In the lab, LuPO4 (I41/amd) shows a = 6.783, c = 5.947 Å (diffraction) and a density of 6.53 g/cm³. According to DFT (r2SCAN), zircon-type LuPO₄ has a lattice constant a of 6.798 Å, a lattice constant c of 5.964 Å, a density of 6.506 g/cm³, a mean distance to the nearest neighbour of 1.658 Å and a mean distance from P to its 4 nearest neighbours of 1.538 Å.
At the DFT (r2SCAN) level, Rh₂Ni₂Mg₃In (Fmmm) (biaxially strained by +1.5% in the (100) plane) shows a lattice constant a of 6.168 Å, a lattice constant b of 8.708 Å, a lattice constant c of 8.839 Å, a density of 7.148 g/cm³, a mean distance to the nearest neighbour of 2.668 Å and a shortest distance from Rh to its first shell of neighbours of 2.668 Å.
Experiment gives CdS (Fm-3m) a = 5.464 Å (powder). Experiment gives CdS (wurtzite, P63mc) a density of 4.83 g/cm³. At the DFT (r2SCAN) level, NaCl-type CdS shows a lattice constant a of 5.460 Å, a density of 5.896 g/cm³, a mean distance to the nearest neighbour of 2.730 Å, a shortest distance from S to its first shell of neighbours of 2.730 Å and a longest distance from S to its first shell of neighbours of 2.730 Å.
At the hybrid DFT (HSE06) level, BeCd2O3 (Imm2) (-2.4% biaxial strain in the (001) plane) shows a lattice constant a of 3.094 Å, a lattice constant b of 9.606 Å, a lattice constant c of 4.900 Å, a density of 6.428 g/cm³, a mean distance to the nearest neighbour of 1.822 Å and a shortest distance from O to its first shell of neighbours of 1.611 Å.
At the DFT (r2SCAN) level, ordered In₀.₅Ga₀.₅Y₂Sb₃ (Cm) shows a lattice constant a of 15.53 Å, a lattice constant b of 4.898 Å, a lattice constant c of 11.07 Å, a density of 5.014 g/cm³, a mean distance to the nearest neighbour of 2.876 Å and a β of the conventional cell of 90.32 °.
In experiments on MgSnF6 (R-3), a = 5.31, c = 13.58 Å (LiSbF6 type). According to DFT (r2SCAN), MgSnF6 (R-3) (remark: doubtful: two programs disagree under PBEsol) has a lattice constant a of 5.198 Å.
According to DFT (r2SCAN), FrCu₃S₂ (P3̄m1) has a lattice constant a of 5.348 Å, a lattice constant c of 6.866 Å, a density of 4.665 g/cm³ and a mean distance to the nearest neighbour of 2.405 Å.
According to DFT (r2SCAN), Zr₂TiN (Immm) has a lattice constant a of 3.326 Å, a lattice constant b of 4.082 Å, a lattice constant c of 9.971 Å, a density of 5.994 g/cm³ and a mean distance to the nearest neighbour of 2.148 Å.
According to DFT (r2SCAN), Hf₂ZrIr₆Pt₃ (C2/m) (biaxially strained by +0.75% in the (001) plane) has a lattice constant a of 9.718 Å, a lattice constant b of 5.681 Å, a lattice constant c of 6.837 Å, a density of 19.24 g/cm³, a mean distance to the nearest neighbour of 2.789 Å and a shortest distance from Zr to its first shell of neighbours of 2.799 Å.
According to DFT (r2SCAN), Y2ScInN4 (I4/mmm) (at 9 GPa) has a lattice constant a of 4.680 Å, a lattice constant c of 9.393 Å, a density of 6.353 g/cm³, a mean distance to the nearest neighbour of 2.295 Å, a shortest distance from N to its first shell of neighbours of 2.217 Å and a longest distance from N to its first shell of neighbours of 2.480 Å.
At the DFT (r2SCAN) level, CaPtPb2O6 (Cmmm) (at 7.5 GPa) shows a lattice constant a of 7.466 Å, a lattice constant b of 10.54 Å, a lattice constant c of 3.408 Å, a density of 9.234 g/cm³, a mean distance to the nearest neighbour of 2.076 Å and a shortest distance from Pb to its first shell of neighbours of 2.136 Å.
According to DFT (r2SCAN), ordered MgS₀.₆Se₀.₄ (Cm) has a lattice constant a of 13.55 Å, a lattice constant b of 4.084 Å, a lattice constant c of 10.00 Å, a density of 2.593 g/cm³, a mean distance to the nearest neighbour of 2.475 Å and a β of the conventional cell of 119.6 °.